Calculated properties

- Li2VNiS4 in C2/m, No. 12: DFT-PBEsol ρ_calc 3.557 g/cm^3, average distance from each atom to its closest neighbor 2.355 Å, cell parameter a 12.90 Å, unit-cell edge length b 3.318 Å, cell length c 6.109 Å, conventional unit-cell parameter β 116.0 degrees
- CdS in P63mc, No. 186: DFT-r2SCAN ρ_calc 4.700 g/cm^3, average distance from each atom to its closest neighbor 2.549 Å, cell parameter a 4.167 Å, cell length c 13.58 Å, average of the 4 shortest interatomic distances from the Cd site 2.550 Å; vs lab value: CdS (hexagonal, P63mc): density 4.82 g/cm³ (298 K)
- SnPbGe2 in Cm, No. 8: DFT-r2SCAN ρ_calc 6.474 g/cm^3, average distance from each atom to its closest neighbor 2.679 Å, cell parameter a 16.32 Å, unit-cell edge length b 4.393 Å, cell length c 10.51 Å, conventional unit-cell parameter β 105.7 degrees
- ZrPdSn in F-43m: DFT-PBEsol ρ_calc 8.363 g/cm^3, average distance from each atom to its closest neighbor 2.732 Å, cell parameter a 6.310 Å, average of the 4 shortest interatomic distances from the Zr site 2.732 Å; vs lab value: density 8.32 g/cm³ (AgAsMg type, powder, X-ray density), a = 6.321 Å (diffraction)
- Zr3GeO8 in Cmmm: DFT-PBEsol ρ_calc 5.525 g/cm^3, average distance from each atom to its closest neighbor 1.988 Å, cell parameter a 6.702 Å, unit-cell edge length b 6.722 Å, cell length c 6.328 Å, average of the 6 shortest interatomic distances from the Zr site 2.092 Å
- Sb2TaOsO8 in I-4, No. 82: DFT-PBE ρ_calc 7.827 g/cm^3, average distance from each atom to its closest neighbor 1.964 Å, cell parameter a 5.279 Å, cell length c 11.31 Å, average of the 4 shortest interatomic distances from the Os site 1.869 Å
- Tl4As3 in R-3m, No. 166: DFT-PBEsol ρ_calc 9.727 g/cm^3, average distance from each atom to its closest neighbor 2.875 Å, cell parameter a 4.146 Å, cell length c 35.86 Å, avg. 1NN shell distance (Tl site) 2.891 Å
- SrAl2TiO6 in P4/mmm, No. 123: DFT-r2SCAN ρ_calc 4.830 g/cm^3, average distance from each atom to its closest neighbor 1.960 Å, cell parameter a 3.664 Å, cell length c 7.307 Å, average of the 12 shortest interatomic distances from the Ti site 2.475 Å
- PbGa2Te4 in I-4m2: DFT-PBE ρ_calc 6.451 g/cm^3, average distance from each atom to its closest neighbor 2.791 Å, cell parameter a 6.133 Å, cell length c 11.73 Å, average of the 6 shortest interatomic distances from the Ga site 2.963 Å
- CaAg5 in P6/mmm, No. 191: DFT-PBEsol ρ_calc 7.981 g/cm^3, average distance from each atom to its closest neighbor 2.837 Å, cell parameter a 5.507 Å, cell length c 4.589 Å, average of the 18 shortest interatomic distances from the Ca site 3.450 Å
- LaGaB2O6 in R3, No. 146: DFT-PBE ρ_calc 4.500 g/cm^3, average distance from each atom to its closest neighbor 1.553 Å, cell parameter a 4.981 Å, cell length c 16.81 Å, average of the 6 shortest interatomic distances from the B site 2.243 Å
- Mo6GaBi in Pm-3, No. 200: DFT-PBE ρ_calc 10.79 g/cm^3, average distance from each atom to its closest neighbor 2.543 Å, cell parameter a 5.085 Å, average of the 12 shortest interatomic distances from the Bi site 2.865 Å
- H in Cmce, No. 64: rev-vdW-DF2 ρ_calc 0.141 g/cm^3, average distance from each atom to its closest neighbor 0.751 Å, minimum nearest-neighbour distance for H 0.751 Å; vs lab value: H2 (solid, P63/mmc): density 86.503 kg/m³ (13.803 K, para-hydrogen, at triple point)
- Hf2ZrGeO8 in C222, No. 21: DFT-PBE ρ_calc 6.682 g/cm^3, average distance from each atom to its closest neighbor 1.996 Å, cell parameter a 5.563 Å, unit-cell edge length b 10.40 Å, cell length c 5.576 Å, average of the 6 shortest interatomic distances from the Ge site 1.955 Å
- AlB3P4 in Imm2, No. 44: PBE+D3(BJ) ρ_calc 2.261 g/cm^3, average distance from each atom to its closest neighbor 1.910 Å, cell parameter a 3.337 Å, unit-cell edge length b 13.51 Å, cell length c 5.975 Å, avg. 1NN shell distance (P site) 1.911 Å
- fcc ScH2, +2% biaxial strain in the (001) plane: DFT-r2SCAN ρ_calc 2.798 g/cm^3, average distance from each atom to its closest neighbor 2.085 Å, shortest H–X distance (X in the first shell) 2.085 Å, maximum distance from H to its first-shell neighbors 2.085 Å, εzz (z normal to the (001) plane) -1.325 %; vs lab value: unstrained ScH2 (Fm-3m): density 2.851 g/cm³ (X-ray)
- Zr3GeSi2N8 in Pm, No. 6: DFT-PBEsol ρ_calc 4.491 g/cm^3, average distance from each atom to its closest neighbor 1.852 Å, cell parameter a 8.105 Å, unit-cell edge length b 3.181 Å, cell length c 8.269 Å, conventional unit-cell parameter β 116.8 degrees
- Rb2PbCdCl6 in P4/mmm: DFT-PBEsol ρ_calc 3.683 g/cm^3, average distance from each atom to its closest neighbor 2.835 Å, cell parameter a 5.455 Å, cell length c 10.65 Å, average of the 12 shortest interatomic distances from the Rb site 3.832 Å
- Ca4Bi2O in I4/mmm, No. 139: DFT-PBE ρ_calc 5.226 g/cm^3, average distance from each atom to its closest neighbor 2.727 Å, cell parameter a 4.766 Å, cell length c 16.63 Å, average of the 9 shortest interatomic distances from the Bi site 3.354 Å; vs lab value: a = 4.719 Å
- TaSiC2 in P3m1, No. 156, P3m1 order with 38% unlike pairs: DFT-PBEsol ρ_calc 7.946 g/cm^3, average distance from each atom to its closest neighbor 1.960 Å, cell parameter a 3.204 Å, cell length c 21.91 Å
- ordered Cd0.8Hg0.2S in R3m, No. 160: DFT-PBEsol ρ_calc 5.394 g/cm^3, average distance from each atom to its closest neighbor 2.529 Å, cell parameter a 4.134 Å, cell length c 50.57 Å, average of the 4 shortest interatomic distances from the S site 2.531 Å; vs lab value: Cd0.8Hg0.2S (phase not stated): density 5.492 g/cm³ (orthorhombic, calculated from X-ray cell)
- La2YAlO6 in Pm, No. 6: DFT-PBE ρ_calc 4.711 g/cm^3, average distance from each atom to its closest neighbor 2.054 Å, cell parameter a 5.896 Å, unit-cell edge length b 3.865 Å, cell length c 8.115 Å, conventional unit-cell parameter β 111.0 degrees
- ordered Zr0.5Hf0.5N in P-6m2, No. 187: DFT-PBEsol ρ_calc 10.67 g/cm^3, average distance from each atom to its closest neighbor 2.258 Å, cell parameter a 3.143 Å, cell length c 5.414 Å, average of the 6 shortest interatomic distances from the Hf site 2.253 Å
- NaBiZr2O6 in P4/mmm, No. 123: DFT-PBE ρ_calc 5.985 g/cm^3, average distance from each atom to its closest neighbor 2.228 Å, cell parameter a 4.125 Å, cell length c 8.324 Å, average of the 12 shortest interatomic distances from the Na site 3.051 Å
- Au3As in Pm-3m: DFT-PBEsol ρ_calc 15.67 g/cm^3, average distance from each atom to its closest neighbor 2.922 Å, cell parameter a 4.133 Å, average of the 12 shortest interatomic distances from the Au site 2.922 Å
- LuTaO4 in P2/c: DFT-PBE ρ_calc 9.350 g/cm^3, average distance from each atom to its closest neighbor 1.973 Å, cell parameter a 4.982 Å, unit-cell edge length b 5.740 Å, cell length c 5.224 Å, conventional unit-cell parameter β 93.16 degrees; vs lab value: a = 5.237, b = 5.424, c = 5.058 Å (M'-type fergusonite, P2/a, ceramic, P2/a setting, powder XRD, on the paper's own axes); LuTaO4 (phase not stated): density 9.75 g/cm³
- ordered Ga0.75Al0.25P in R3m, No. 160: DFT-PBEsol ρ_calc 3.699 g/cm^3, average distance from each atom to its closest neighbor 2.357 Å, cell parameter a 3.852 Å, cell length c 37.74 Å, average of the 4 shortest interatomic distances from the P site 2.359 Å
- PbGa in Pm-3m, No. 221: DFT-PBE ρ_calc 8.908 g/cm^3, average distance from each atom to its closest neighbor 3.225 Å, cell parameter a 3.724 Å, minimum nearest-neighbour distance for Pb 3.225 Å
- Au2Al in P63/mmc, No. 194: DFT-r2SCAN ρ_calc 14.07 g/cm^3, average distance from each atom to its closest neighbor 2.676 Å, cell parameter a 4.516 Å, cell length c 5.627 Å, average of the 14 shortest interatomic distances from the Au site 2.997 Å
- ordered PbS0.5Se0.5 in P3m1, No. 156: DFT-PBEsol ρ_calc 6.559 g/cm^3, average distance from each atom to its closest neighbor 2.909 Å, cell parameter a 5.037 Å, cell length c 6.053 Å, average of the 4 shortest interatomic distances from the Pb site 2.921 Å
- MgMn3Se4 in P-4m2, No. 115: DFT-PBEsol ρ_calc 4.396 g/cm^3, average distance from each atom to its closest neighbor 2.482 Å, cell parameter a 4.063 Å, cell length c 11.55 Å, average of the 4 shortest interatomic distances from the Se site 2.493 Å
- Li2AuCl3 in P-3m1: DFT-PBEsol ρ_calc 4.916 g/cm^3, average distance from each atom to its closest neighbor 2.584 Å, cell parameter a 3.663 Å, cell length c 9.221 Å, average of the 6 shortest interatomic distances from the Li site 2.556 Å